DFT results

Formula & Space group & Case & measured & Functional & Remark & Result \\
\hline
ZnHgSSe & Pmm2 & -1.5% biaxial strain in the (001) plane & - & MACE-MPA-0 (machine-learned potential) & - & V/N 25 Å^3/atom \\
orthorhombic P$_{2}$Se$_{5}$ & Fdd2, #43 & under biaxial strain of -2.4% in the (100) plane & unstrained P2Se5 (P21/c): volume = 26.97 Å³/atom (295 K, diffraction) & PET-OMAD-S (machine-learned potential) & - & V/N 27 Å^3/atom \\
rhombohedral BiCoO$_{3}$ & R3c, #161 & under biaxial strain of -2% in the (0001) plane & unstrained BiCoO3 (tetragonal perovskite, P4mm): band gap = 1.7 eV (powder, soft X-ray emission and absorption) & DFT-LDA & - & calculated bandgap energy 0.0 eV \\
rhombohedral PbCdSe$_{2}$ & R$\bar{3}$m, #166 & - & - & r²SCAN & - & V/N 26 Å^3/atom \\
monoclinic Si$_{2}$GeN$_{4}$ & P2$_{1}$/m, #11 & - & - & GFN1-xTB (tight binding) & - & V/N 12 Å^3/atom \\
hexagonal VMoN$_{2}$ & P$\bar{6}$m2, #187 & under biaxial strain of +1% in the (0001) plane & - & GGA-PBEsol & - & V/N 9 Å^3/atom \\
In$_{3}$Se$_{2}$S & - & ultrathin sheet, biaxially strained in plane by +0.5% & - & rSCAN & - & calculated bandgap energy 1.9 eV \\
PbTiO2Te & P4/mmm & - & - & MACE-MPA-0 (machine-learned potential) & - & V/N 19 Å^3/atom \\
PbSnO$_{2}$ & - & ultrathin sheet, biaxially strained in plane by +1.6% & - & DFT-LDA & - & calculated bandgap energy 2.1 eV \\
hexagonal NaSnN & P6$_{3}$mc, #186 & - & a = 3.331, c = 10.892 Å (220 K, diffraction) & GGA-PBEsol & - & density ρ 4.974 g/cc; ⟨d$_{NN}$⟩ 2.295 Å; lattice parameter a 3.321 Å; unit-cell parameter c 10.88 Å; average N-site bond length (3 nearest neighbors) 2.199 Å \\
orthorhombic W$_{2}$MoSi$_{6}$ & C222, #21 & biaxially strained by +2.4% in the (100) plane, cell otherwise fixed & - & MACE-MPA-0 (machine-learned potential) & - & energy difference ΔE with respect to the unstrained lattice 33.05 meV per atom; mean in-plane stress σ$_{∥}$ (positive = tensile) 15.12 GPa \\
rhombohedral SrCrI$_{6}$O$_{18}$ & R3, #146 & - & - & r²SCAN & - & total magnetic moment per atom 0.1 μB per atom \\
tetragonal As3 Cs1 Zn4 & P4/mmm, tetragonal & - & volume = 23.08 Å³/atom (200 K, diffraction) & GGA-PBEsol & - & V/N 23 Å^3/atom \\
monoclinic GeSiN$_{2}$O & P2$_{1}$, #4 & under biaxial strain of -0.75% in the (100) plane & - & revPBE+D3(BJ)-ATM & - & V/N 13 Å^3/atom \\
tetragonal ordered Hf$_{0.25}$Zr$_{0.75}$O$_{2}$ & I$\bar{4}$2m, #121 & under biaxial strain of +0.75% in the (110) plane & - & GGA-PBEsol & - & lattice parameter a 5.067 Å; unit-cell parameter c 10.43 Å; density ρ 7.197 g/cc; ⟨d$_{NN}$⟩ 2.065 Å; smallest first-neighbour distance of zirconium 2.064 Å; distance from zirconium to the furthest atom in its first coordination sphere 2.080 Å \\
1T-TiTe$_{2}$ & - & at the lattice parameters of ZrTe$_{2}$ & - & PBE+D3(BJ) & - & lowest Γ-point phonon frequency excluding acoustic modes (imaginary reported as negative) 95.06 cm^-1 \\
Hf2SnO6 & P-3m1 & - & - & SevenNet-0 (machine-learned potential) & - & formation energy from the elements -2.8 eV per atom \\
orthorhombic LaScO$_{3}$ & Pmm2, #25 & - & - & MACE-MPA-0 (machine-learned potential) & without LO-TO splitting & maximum zone-center phonon frequency (no LO-TO splitting) 544 cm^-1 \\
monoclinic HfZr$_{5}$N$_{6}$ & C2/m, #12 & [010]–[001] shear strain: +3% & - & MACE-MPA-0 (machine-learned potential) & - & energy difference ΔE with respect to the unstrained lattice 4.367 meV per atom; shear stress 3.853 GPa \\
LaInAs & I41md & - & - & r²SCAN & - & DOS near E$_{F}$ (about ±0.2 eV) 0.360 states/eV per atom \\
cubic ordered Ba$_{0.5}$Sr$_{0.5}$HfO$_{3}$ & Fm$\bar{3}$m, #225 & - & - & r²SCAN & doubtful: the cell's symmetry or starting geometry may have kept it from a lower structure & calculated bandgap energy 4.3 eV \\
Ga2AlP3 & P3m1 & - & - & MACE-MPA-0 (machine-learned potential) & - & V/N 21 Å^3/atom \\
tetragonal Ba$_{2}$TiSnO$_{6}$ & P4/mmm, #123 & +3% uniaxial strain parallel to [110] & - & rigid-ion Morse (force field) & - & energy difference ΔE with respect to the unstrained lattice 8.373 meV per atom; uniaxial stress σ (positive in tension) 6.547 GPa \\
hexagonal La$_{2}$O$_{3}$ & - & - & La2O3 (C-form, Ia-3): optical gap = 5.6 eV (film, onset of strong absorption, UV absorption edge) & SCAN & - & calculated smallest valence-to-conduction band gap at the same k-point 4.346 eV \\
trigonal NaAgCrF$_{6}$ & P321, #150 & - & - & PBE+U & - & calculated E$_{CBM}$ − E$_{VBM}$ over the mesh k-points only (may exceed the true E$_{g}$, taken as 0 if below 0.1 eV) 0.32 eV \\
Al6NAs5 & P3m1 & - & - & DFT-LDA & doubtful: the cell is unstable against strain in DFT & elastic stiffness c11 -15.94 GPa; elastic stiffness c12 206.6 GPa; elastic stiffness c13 48.82 GPa; elastic stiffness c33 153.6 GPa; elastic stiffness c44 18.46 GPa \\
CrPtTe4 & P2/m & - & - & r²SCAN & - & total magnetic moment per atom 0.5 μB per atom \\
cubic SrTiO3 & Pm-3m & +1% biaxial strain in the (111) plane & unstrained SrTiO3 (Pm-3m): band gap = 3.2 eV (bulk) & HSE & - & calculated bandgap energy 3.1 eV \\
monoclinic TiSiC$_{2}$ & Cm, #8 & - & - & GGA-PBE & - & V/N 12 Å^3/atom \\
TaMoS2Se2 & P3m1 & - & - & optB88-vdW & - & DOS near E$_{F}$ (about ±0.2 eV) 0.440 states/eV per atom \\
trigonal Hf$_{2}$Si$_{3}$C$_{5}$ & P3m1, #156 & under biaxial strain of +2% in the (11$\bar{2}$0) plane & - & HSE06@PBE & - & calculated bandgap energy 1.8 eV \\
monoclinic ordered RbAuI$_{2.5}$Cl$_{0.5}$ & Cm, #8 & under biaxial strain of -3% in the (100) plane & - & r²SCAN & - & energy difference ΔE with respect to the unstrained lattice 8.591 meV per atom; mean in-plane stress σ$_{∥}$ (positive = tensile) -1.230 GPa \\